Computed values

Crystal & Space group & Case & Functional & Result & experiment \\
\hline
CdRb$_{4}$Cl$_{6}$ & No. 167 & - & G₀W₀@r²SCAN & calculated direct–fundamental quasiparticle gap difference (G₀W₀, electron–hole interaction neglected) 0.12 eV & - \\
CsAl(CN2)2 & I4/mcm & - & r²SCAN+rVV10 & calculated band gap volume deformation potential -1.68 eV; pressure coefficient of the energy gap (dE_g/dp) 68.0 meV per GPa; calculated dE_g^dir/d ln V -2.46 eV & - \\
GaTl$_{2}$NaF$_{6}$ & No. 225 & - & hybrid DFT (HSE06) & calculated band gap E$_{g}$ 5.59 eV & - \\
monoclinic SiAs & - & - & DFT (r2SCAN) & G 17 GPa; E 41 GPa & - \\
Cd$_{4}$RbAs$_{3}$ & No. 123 & temperature: 300, doping: 20 & r²SCAN with spin-orbit coupling & conductivity effective mass at an electron concentration of 10²⁰ cm⁻³ and 300 K 0.23 m₀; doping-optimized n-type power factor at 300 K for a 10 fs scattering time 1.0 μW/(cm K²); peak thermoelectric power factor (PF) for electrons along the most favorable axis at 300 K with a constant relaxation time of 10 fs 11.3 μW/(cm K²); p-type conductivity mass at 300 K and a doping level of 10²⁰ cm⁻³ 0.87 m₀; peak thermoelectric power factor (PF) for holes at 300 K with a constant relaxation time of 10 fs 3.2 μW/(cm K²); doping-optimized p-type power factor along the most favorable axis at 300 K for a 10 fs scattering time 8.8 μW/(cm K²) & - \\
InPd$_{9}$ & No. 38 & - & DFT-PBE & volume per atom 15.8 A^3/atom & - \\
LiCo2CrO4 & P2/m & - & r²SCAN+U & net magnetic moment μ 1.12 Bohr magnetons per atom & - \\
MgCr2O4 & Fd-3m & - & PBEsol+DMFT at 600 K, paramagnetic & largest instantaneous local magnetic moment along one axis from DMFT 3.05 μ_B; largest dynamically screened local magnetic moment along a single axis in the paramagnetic phase (DMFT) 2.9 μ_B; PM-phase electronic gap within DMFT 3.0 eV & MgCr2O4 (Fd-3m): band gap 3.1 eV (nanostructure) \\
MgAc$_{2}$PbO$_{6}$ & No. 14 & - & DFT (r2SCAN) & ΔH$_{f}$ -2.77 eV/atom & - \\
BiCa$_{2}$ & No. 139 & - & r²SCAN+rVV10 & calculated band gap E$_{g}$ 0.13 eV & - \\
Y$_{2}$CF$_{2}$ & No. 166 & - & r²SCAN+rVV10 & net magnetic moment μ 0.00 Bohr magnetons per atom & - \\
FeSi$_{2}$ & No. 63 & - & DFT (r2SCAN) & density 5.00 g/cc; E$_{hull}$ (compound itself excluded from the hull) 105 meV per atom; cohesive energy (E$_{coh}$) 4.85 eV/atom; total DOS at the Fermi energy 0.13 per eV per atom & FeSi2 (Cmce): density 4.93 g/cm³ (298 K, pycnometric) \\
Co$_{2}$MnV & No. 225 & - & DFT (r2SCAN) & net magnetic moment μ 1.48 Bohr magnetons per atom & - \\
Cr$_{2}$VB$_{2}$ & No. 65 & - & DFT (r2SCAN) & ΔH$_{f}$ -0.50 eV/atom & - \\
Ag$_{2}$Tm$_{5}$Na$_{3}$Te$_{10}$ & No. 12 & element: Ag & r²SCAN, harmonic & lowest zone-center optical phonon frequency from r2SCAN (imaginary modes shown as negative) 8 cm⁻¹; largest vibrational wavenumber at the Brillouin-zone centre (r2SCAN, LO shift omitted) 164 cm⁻¹; softest cell-doubling zone-boundary phonon in r2SCAN (imaginary frequencies given as negative) -12 cm⁻¹; frequency of the leading phonon instability in r²SCAN (negative, 0 if no mode is unstable) -12 cm⁻¹; highest phonon frequency calculated with r2SCAN 180 cm⁻¹ & - \\
Zn$_{2}$MgP$_{2}$ & No. 122 & - & r²SCAN+rVV10 & ΔH$_{f}$ -0.41 eV/atom & - \\
tetragonal Pb$_{2}$CsBr$_{5}$ & - & - & r²SCAN with spin-orbit coupling & VB-edge spin splitting Δ$_{v}$ from r2SCAN 0.000 meV; valence-band-edge Rashba constant calculated with r²SCAN 0.00 eV Å; r²SCAN spin-splitting energy ΔE at the CBM 0.000 meV; CBM Rashba splitting parameter calculated with r²SCAN 0.00 eV Å; valley splitting Δ$_{v}$ of the valence band edge at the r²SCAN level 0.000 meV & - \\
Bi$_{4}$Pb$_{2}$Sb$_{2}$Te$_{11}$ & No. 160 & - & DFT (r2SCAN) & net magnetic moment μ 0.00 Bohr magnetons per atom & - \\
NO3Br & P212121 & - & r²SCAN+rVV10 & calculated minimum direct band gap 2.82 eV & - \\
MoCrHg$_{2}$F$_{6}$ & No. 139 & - & DFT-PBE & density 3.90 g/cc; E$_{hull}$ (compound itself excluded from the hull) 147 meV per atom; cohesive energy (E$_{coh}$) 3.58 eV/atom; total DOS at the Fermi energy 1.08 per eV per atom & - \\
BaCd(CO3)2 & R-3c & - & DD-r²SCANH with spin-orbit coupling & bandgap difference (lowest direct − fundamental, DD-r2SCANH) 0.18 eV & - \\
YGd$_{2}$O$_{3}$Cl$_{3}$ & No. 59 & - & DFT-PBE & net magnetic moment μ 0.00 Bohr magnetons per atom & - \\
spinel SnInCuS$_{4}$ & No. 74 & - & DFT (r2SCAN) & net magnetic moment μ 0.00 Bohr magnetons per atom & - \\
ReTiCa$_{2}$O$_{6}$ & No. 2 & - & DFT (r2SCAN) & calculated minimum direct band gap 1.56 eV & - \\
VCsBr$_{3}$ & No. 194 & transition: Néel & r²SCAN+U fit to orders, mean field & T_N^MF (total-energy mapping) 326 K & - \\
RuRh3B4 & Pmm2 & - & DFT (r2SCAN) & density 9.30 g/cc; E$_{hull}$ (compound itself excluded from the hull) 22 meV per atom; cohesive energy (E$_{coh}$) 6.32 eV/atom; total DOS at the Fermi energy 0.21 per eV per atom & - \\
BN & Amm2 & - & DFT (r2SCAN) & density 1.55 g/cc; E$_{hull}$ (compound itself excluded from the hull) 99 meV per atom; cohesive energy (E$_{coh}$) 6.77 eV/atom & BN (phase not stated): density 2.27 g/cm³ (theoretical full density, non-cubic form), cohesive energy 6.68 eV per atom (tetrahedrally bonded form) \\
Na4Cu2S3 & C2/m & - & hybrid DFT (HSE06) & calculated band gap E$_{g}$ 2.81 eV & - \\
TiCoBe2 & F-43m & no spin & DFT (r2SCAN) & ΔH$_{f}$ -0.16 eV/atom & - \\
CrCoAs & P-62m & - & DFT-PBE & volume per atom 13.0 A^3/atom & - \\
PdKF$_{3}$ & No. 62 & - & hybrid DFT (HSE06) & net magnetic moment μ 0.00 Bohr magnetons per atom & - \\
CaO2 & Pna21 & start: r²SCAN & G₀W₀@r²SCAN & smallest direct energy gap from single-shot GW with r²SCAN orbitals and eigenvalues 7.04 eV; r2SCAN-based G0W0 direct–fundamental gap difference 0.00 eV & - \\